{"formula": "Tl2PdAs2Se5", "sg": "C2/c", "xc": "r2SCAN+rVV10", "atomic volume [A^3/atom]": 26.2}
{"formula": "CsSi8H", "sg": "P21/m", "xc": "HSE06 with independent particles, at long wavelengths", "Δn(ω→0) (IPA on HSE06 bands)": 0.123, "independent-particle refractive index n(λ → ∞) from the HSE06 band structure": 3.05}
{"formula": "Ti3Nb2CN4", "sg": "P-3m1", "xc": "DFT (r2SCAN)", "total magnetic moment per atom [μ_B/atom]": 0.00}
{"formula": "Ca3PdO4", "sg": "Cmce", "xc": "r2SCAN+rVV10", "rigidity modulus [GPa]": 64, "elastic modulus (E) [GPa]": 165}
{"formula": "Mo8O15N", "sg": "P1", "xc": "DFT (r2SCAN)", "remark": "the magnetic order is undecided", "largest atomic magnetic moment [μB]": 0.28, "magnetization [T]": 0.03, "absolute DOS spin polarization at EF [%]": 17, "energy advantage of parallel spin alignment over the best alternative arrangement [meV per magnetic atom]": -5}
{"formula": "Y2CF2", "sg": "P63mc", "xc": "DFT (r2SCAN)", "atomic volume [A^3/atom]": 14.9}
{"formula": "Na2MgNb4O8", "sg": "R-3m", "xc": "hybrid DFT (HSE06)", "calculated minimum direct band gap [eV]": 2.50, "ρ [g/cm³]": 5.58, "E_compound − E_competing phases [meV/atom]": 36}
{"formula": "Ni2O3", "sg": "C2/m", "xc": "r2SCAN+U", "total magnetic moment per atom [μ_B/atom]": 0.00}
{"formula": "Ba2ZnN2", "sg": "I4/mmm", "xc": "DFT (r2SCAN)", "enthalpy of formation [eV atom⁻¹]": -0.61}
{"formula": "Cs2AgTaTe4", "sg": "C2", "case": "(130) face", "xc": "r2SCAN+rVV10", "surface energy per unit area [J/m^2]": 0.24}
{"formula": "HfZnGa2", "sg": "P4/mmm", "case": "(111) face", "xc": "DFT-PBEsol", "surface energy per unit area [J/m^2]": 1.34}
{"formula": "Sc6Ag5", "sg": "Immm", "xc": "DFT (r2SCAN)", "total magnetic moment per atom [μ_B/atom]": 0.00}
{"formula": "NaTaSe2", "sg": "P63/mmc", "case": "temperature: 300", "xc": "self-consistent phonons (a learned potential corrected by r2SCAN+rVV10, on DFT's structure as the potential relaxed it when warm)", "lowest static phonon frequency in the supercell at room temperature (SCPH, r2SCAN-corrected potential) [cm-1]": 24, "static frequency of the softest cell-doubling mode at room temperature (SCPH, r2SCAN-corrected potential) [cm-1]": 24, "static-limit frequency of the softest q = 0 optical phonon at room temperature from SCPH with a machine-learned force field corrected to r²SCAN [cm-1]": 35, "anharmonicity score σ^A at room temperature from SCPH using an r2SCAN+rVV10-corrected MLIP": 0.16, "equilibrium volume at room temperature (SCPH, r2SCAN-corrected MLIP) [A^3/atom]": 20.12, "SCPH phonon free energy at room temperature using a machine-learned potential corrected to r2SCAN [meV/atom]": -16.4}
{"formula": "CsGe8H", "sg": "P21/m", "xc": "hybrid DFT (HSE06)", "calculated band gap [eV]": 0.70}
{"formula": "TlBiO3", "sg": "R3c", "xc": "hybrid DFT (HSE06)", "atomic volume [A^3/atom]": 15.7}
{"formula": "CuScS2", "sg": "P3m1", "xc": "at 0 K, r2SCAN", "maximum rij^S [pm/V]": 5.11, "constant-strain EO figure of merit n³r in the most favorable direction [pm/V]": 145.8, "highest ratio of constant-strain n³r to relative permittivity along the field [pm/V]": 12.16}
{"formula": "GeSiO4", "sg": "C2221", "case": "temperature: 300", "xc": "DFT (r2SCAN)", "c-axis lattice thermal conductivity at room temperature from the Boltzmann transport equation with r2SCAN [W m⁻¹ K⁻¹]": 7.00}
{"formula": "Nd3Th", "sg": "R-3m", "xc": "anisotropic Eliashberg theory in r2SCAN", "superconducting transition temperature from anisotropic Eliashberg theory with the r2SCAN functional [K]": 6.1}
{"formula": "Tl2In2(PO4)2(SO4)", "sg": "P212121", "case": "temperature: 300", "xc": "Boltzmann equation in r2SCAN", "mean phonon Γ/ω (r2SCAN, 300 K) [%]": 24.5}
{"formula": "Cs2Ba3O", "sg": "Pmmn", "xc": "r2SCAN, for the best-conducting or the mean polarisation", "lowest plasmon excitation energy (polarization-averaged or polarized along the best-conducting direction) [eV]": 3.19}
{"formula": "Na2BiNbO6", "sg": "P21/c", "xc": "G0W0 from r2SCAN (with r2SCAN's spin-orbit coupling added)", "calculated smallest direct gap from G0W0 with spin-orbit coupling [eV]": 2.91, "calculated difference between the direct and fundamental band gaps (G0W0+SOC) [eV]": 0.00}
{"formula": "Li3TaO4", "sg": "P2/c", "xc": "hybrid DFT (HSE06)", "calculated minimum direct band gap [eV]": 6.18, "calculated Eg^SOC [eV]": 6.11, "experiment": "Li3TaO4 (alloy, Fm-3m): smallest direct gap 4.95 eV (diffuse reflectance), band gap 4.65 eV"}
{"formula": "TaW2O7F2", "sg": "C2", "xc": "DFT (r2SCAN)", "reflectance contrast between polarisations at 555 nm [points]": 6}
{"formula": "CuHgGaTe3", "sg": "Cm", "xc": "DFT (r2SCAN)", "ρ [g/cm³]": 6.65, "E_compound − E_competing phases [meV/atom]": 13, "E_coh [eV atom⁻¹]": 2.62}
{"formula": "Li2CN2", "sg": "I4/mmm", "xc": "DFT (r2SCAN)", "enthalpy of formation [eV atom⁻¹]": -0.77}
{"formula": "YFeO3", "sg": "R3c", "xc": "r2SCAN+U", "atomic volume [A^3/atom]": 11.7, "experiment": "YFeO3 (Pnma): volume 11.19 Å³/atom (diffraction)"}
{"formula": "LiBiS2", "sg": "I41/amd", "xc": "hybrid DFT (HSE06)", "calculated band gap [eV]": 1.13}
{"formula": "BiCd2SbI4", "sg": "P2/m", "case": "temperature: 600, bands: hse06, carriers: electrons, doping: 19", "xc": "AMSET without the carriers' screening of phonons (r2SCAN's bands fitted to HSE06's, with spin-orbit coupling)", "AMSET thermopower at n = 10¹⁹ cm⁻³ and T = 600 K [uV/K]": -383, "AMSET-calculated power factor (PF) at 600 K, maximised over electron concentration [μW/(cm K²)]": 9.3, "AMSET-calculated best-axis power factor (PF) at 600 K, maximized over electron concentration [μW/(cm K²)]": 13.7, "ratio of the maximum n-type power factor along the best axis to the worst-axis power factor at the same carrier concentration (AMSET, 600 K)": 8.5, "maximum n-type thermoelectric figure of merit at 600 K for an assumed κL": 0.41}
{"formula": "Y2AlTeSeBr3Cl2", "sg": "C2", "xc": "DFT (r2SCAN)", "enthalpy of formation [eV atom⁻¹]": -1.90}
{"formula": "Ni3Rh8", "sg": "C2/m", "case": "(20-1) face", "xc": "DFT (r2SCAN)", "surface energy per unit area [J/m^2]": 2.52}
{"formula": "K", "sg": "P63/mmc", "case": "(010) face", "xc": "DFT (r2SCAN)", "surface energy per unit area [J/m^2]": 0.12, "experiment": "K (Im-3m): mean surface energy 0.12 J/m²"}
{"formula": "SrCu2S2", "sg": "P-3m1", "case": "(01-11) face", "xc": "DFT (r2SCAN)", "valence band maximum below the vacuum level [eV]": 3.48}